- InAlN<sub>2</sub> (space group P3m1), +0.75% uniaxial strain along [0001]: DFT (PBEsol) lattice constant a 3.298 Å, lattice constant c 5.483 Å, density 5.460 g/cm³, mean distance to the nearest neighbour 1.956 Å, shortest distance from In to its first shell of neighbours 2.095 Å, longest distance from In to its first shell of neighbours 2.180 Å
- GaAl5N3P3 (space group Cm): DFT (PBEsol) lattice constant a 12.55 Å, lattice constant b 3.478 Å, lattice constant c 8.507 Å, density 3.174 g/cm³, mean distance to the nearest neighbour 2.056 Å, β of the conventional cell 106.9 °
- K<sub>3</sub>MnPb<sub>4</sub> (space group Pmmn): DFT (PBE) lattice constant a 7.116 Å, lattice constant b 13.26 Å, lattice constant c 6.722 Å
- CoAuCu2Sn4 (space group P2/m), -1% biaxial strain in the (001) plane: DFT (PBEsol) lattice constant a 5.124 Å, lattice constant b 4.048 Å, lattice constant c 7.172 Å, density 9.574 g/cm³, mean distance to the nearest neighbour 2.592 Å, shortest distance from Au to its first shell of neighbours 2.562 Å
- CaLaInO<sub>4</sub> (space group I4mm): DFT (PBE) lattice constant a 4.157 Å, lattice constant c 12.32 Å, density 5.581 g/cm³, mean distance to the nearest neighbour 2.133 Å
- HfTiNb<sub>2</sub>N<sub>4</sub> (space group P2/m), -1.5% biaxial strain in the (001) plane: r2SCAN meta-GGA lattice constant a 5.273 Å, lattice constant b 3.058 Å, lattice constant c 5.494 Å, density 9.267 g/cm³, mean distance to the nearest neighbour 2.159 Å, shortest distance from Hf to its first shell of neighbours 2.169 Å
- tetragonal HfO<sub>2</sub>, at 15 GPa: DFT (PBE) lattice constant a 3.524 Å, lattice constant c 5.053 Å, density 11.14 g/cm³, mean distance to the nearest neighbour 2.059 Å, shortest distance from O to its first shell of neighbours 2.059 Å, longest distance from O to its first shell of neighbours 2.059 Å; vs expt.: HfO2 (phase not stated) at ambient pressure: density 10.108 g/cm³ (X-ray diffraction)
- HgZnSTe (space group R3m): r2SCAN meta-GGA lattice constant a 4.204 Å, lattice constant c 21.29 Å, density 6.506 g/cm³, mean distance to the nearest neighbour 2.541 Å
- YMn2Ge2C (space group P4/mmm): DFT (PBE) lattice constant a 3.917 Å, lattice constant c 5.456 Å, density 7.063 g/cm³, mean distance to the nearest neighbour 2.253 Å, shortest distance from Mn to its first shell of neighbours 1.958 Å, longest distance from Mn to its first shell of neighbours 1.958 Å
- TiSi (space group Cmmm): DFT (PBEsol) lattice constant a 3.625 Å, lattice constant b 4.116 Å, lattice constant c 3.794 Å, density 4.456 g/cm³, mean distance to the nearest neighbour 2.624 Å, shortest distance from Si to its first shell of neighbours 2.624 Å; vs expt.: TiSi (yeite, FeB type, Pnma): density 4.24 g/cm³ (single crystal, calculated from EBSD cell and empirical formula)
- AgAlO<sub>2</sub> (space group R3m), at 4.5 GPa: DFT (PBE) lattice constant a 2.869 Å, lattice constant c 18.22 Å, density 6.398 g/cm³, mean distance to the nearest neighbour 1.980 Å
- Y2NP (space group R-3m), -0.8% uniaxial strain along [1-100]: DFT (PBEsol) lattice constant a 3.633 Å, lattice constant c 18.55 Å, density 5.208 g/cm³, mean distance to the nearest neighbour 2.544 Å, shortest distance from Y to its first shell of neighbours 2.480 Å, longest distance from Y to its first shell of neighbours 2.734 Å
- CdZnO<sub>2</sub> (space group P3m1), -1% uniaxial strain along [0001]: DFT (PBEsol) lattice constant a 3.388 Å, lattice constant c 5.574 Å, density 6.289 g/cm³, mean distance to the nearest neighbour 2.014 Å, shortest distance from Zn to its first shell of neighbours 1.936 Å, longest distance from Zn to its first shell of neighbours 2.031 Å
- BaMg<sub>2</sub>Sb<sub>2</sub> (space group P-3m1): DFT (PBE) lattice constant a 4.820 Å, lattice constant c 8.214 Å, density 4.315 g/cm³, mean distance to the nearest neighbour 3.046 Å; vs expt.: a = 4.768, c = 8.129 Å (polycrystal, powder X-ray diffraction), density 4.47 g/cm³ (Al2CaSi2 type, X-ray density)
- InGa<sub>3</sub>Se<sub>3</sub>S (space group P3m1), -2.4% biaxial strain in the (0001) plane: PBE+D3(BJ) lattice constant a 3.697 Å, lattice constant c 16.22 Å, density 5.130 g/cm³, mean distance to the nearest neighbour 2.469 Å, shortest distance from S to its first shell of neighbours 2.376 Å, longest distance from S to its first shell of neighbours 2.376 Å
- CuGe<sub>2</sub>SnO<sub>5</sub> (space group P3m1): rev-vdW-DF2 lattice constant a 3.173 Å, lattice constant c 15.23 Å, density 5.096 g/cm³, mean distance to the nearest neighbour 2.021 Å, shortest distance from Sn to its first shell of neighbours 2.097 Å, longest distance from Sn to its first shell of neighbours 2.115 Å
- In<sub>5</sub>P<sub>3</sub>As<sub>2</sub> (space group I-4m2): DFT (PBE) lattice constant a 4.282 Å, lattice constant c 30.20 Å, density 4.899 g/cm³, mean distance to the nearest neighbour 2.614 Å
- Sn<sub>2</sub>Si<sub>3</sub>Ge<sub>5</sub> (space group I-4m2): DFT (PBEsol) lattice constant a 4.074 Å, lattice constant c 28.82 Å, density 4.753 g/cm³, mean distance to the nearest neighbour 2.478 Å, shortest distance from Sn to its first shell of neighbours 2.588 Å, longest distance from Sn to its first shell of neighbours 2.600 Å
- CrSO4F (space group C2/c): PBE+U lattice constant a 7.322 Å, lattice constant b 7.286 Å, lattice constant c 7.366 Å, β of the conventional cell 119.4 °
- FeMn<sub>2</sub>Pb<sub>2</sub>O<sub>8</sub> (space group P2<sub>1</sub>/m): PBE+U lattice constant a 7.501 Å, lattice constant b 6.390 Å, lattice constant c 9.093 Å, β of the conventional cell 113.8 °
- Ca<sub>4</sub>VO<sub>6</sub> (space group R-3c): PBE+U lattice constant a 9.370 Å, lattice constant c 11.15 Å
- 3R-MoTe<sub>2</sub>: rev-vdW-DF2 lattice constant a 3.540 Å, lattice constant c 21.13 Å, density 7.628 g/cm³, mean distance to the nearest neighbour 2.731 Å; vs expt.: MoTe2 (2H (α), P63/mmc): density 7.8 g/cm³
- Pb<sub>2</sub>SeS (space group P4/mmm): DFT (PBEsol) lattice constant a 4.245 Å, lattice constant c 5.999 Å, density 8.071 g/cm³, mean distance to the nearest neighbour 2.999 Å
- Pt3In7 (space group Im-3m): r2SCAN meta-GGA lattice constant a 9.517 Å, density 10.70 g/cm³, mean distance to the nearest neighbour 2.796 Å; vs expt.: a = 9.432 Å (Ir3Ge7 type)